DFT results

the RPA on formation and cohesion (on r2SCAN's orbitals) run on InGaO2 in R-3m finished: RPA atomization energy per atom = 4.18 eV per atom
a search for surface states (r2SCAN) run on MgZn3Se4 in I-42m (remark: may differ on a face or cut of like energy) finished: computed band gap of the surface at the semilocal level = 2.17 eV
DFT-r2SCAN run on Ca12Ti11Sn(BO3)24 in P-1 finished: volume per atom = 10 A^3/atom
r2SCAN+rVV10 run on MgAuGa in P-62m finished: volume per atom = 17 A^3/atom; vs observed: volume 17.62 Å³/atom (296 K, diffraction)
DFT-r2SCAN run on In2SeS2 in Cc finished: volume per atom = 27 A^3/atom
DFT-r2SCAN run on MoRu3P2 in Pmn21, (120) surface plane finished: electron work function = 4.6 eV
r2SCANh run on TbPdAs in Pnma finished: E_f = -1.4 eV per atom
DFT-r2SCAN run on Zr2CuSb3 in P-4m2, (001) surface plane finished: surface energy σ = 0.7 J/m2
DFT-r2SCAN run on Ba4VN4 in P-1, (011) surface plane finished: surface energy σ = 0.3 J/m2
r2SCAN+rVV10 run on ZrS in P63/mmc finished: bulk modulus K = 150 GPa
r2SCAN+U run on rutile GeO2 finished: E_f = -1.9 eV per atom; vs observed: formation enthalpy -580.1 kJ/mol (298.15 K)
HSE06, as a correction to r2SCAN+rVV10 run on K2LiAlP2 in Ibam, (010) surface plane finished: ionisation potential at the HSE06 level = 2.00 eV, electron affinity (EA) from the HSE06 hybrid functional = -0.82 eV
the study of doping limits (r2SCAN+rVV10, against HSE06's band edges) run on Cu3TaTe4 in I-42m finished: n-type doping limit below the conduction band minimum = 0.06 eV
DFT-HSE06 run on wurtzite-stannite Cu2CdSnS4 finished: computed minimum direct band gap = 1.14 eV; vs observed: Cu2CdSnS4 (stannite, I-42m): band gap 1.29 eV (direct)
DFT-HSE06 run on Tl2(IO3)3 in P-1 finished: computed minimum direct band gap = 3.07 eV, computed electronic band gap E_g with SOC included = 2.95 eV
HSE06 with spin-orbit coupling where it matters, at 300 K run on Sc2TiO5 in Cmc21 finished: conduction-band DOS effective mass from HSE06 = 6.47 m_e
DFT-r2SCAN run on Rb2KYF6 in P21/c finished: volume per atom = 20 A^3/atom
DFT-HSE06 run on MgBr2 in P-3m1 finished: computed energy gap = 5.6 eV; vs observed: band gap 8.2 eV
DFT-r2SCAN run on cubic perovskite SrMnO3, (110) surface plane finished: surface energy σ = 1.4 J/m2
DFT-r2SCAN run on Ti2NiSi2 in P4/mbm finished: total magnetic moment per atom = 0.0 Bohr magnetons per atom
DFT-r2SCAN run on chalcopyrite MgSnAs2, (110) surface plane finished: DFT-r2SCAN H2O adsorption energy = -1.23 eV
DFT-r2SCAN run on stannite CuZn2GaS4, (102) surface plane finished: surface energy σ = 0.6 J/m2
DFT-HSE06 run on spinel Er2MgSe4 (remark: 4f levels left out) finished: computed minimum direct band gap = 2.18 eV
DFT-r2SCAN run on Sr2InAl3 in Cm finished: average energy of a set of vacancies = 1.18 eV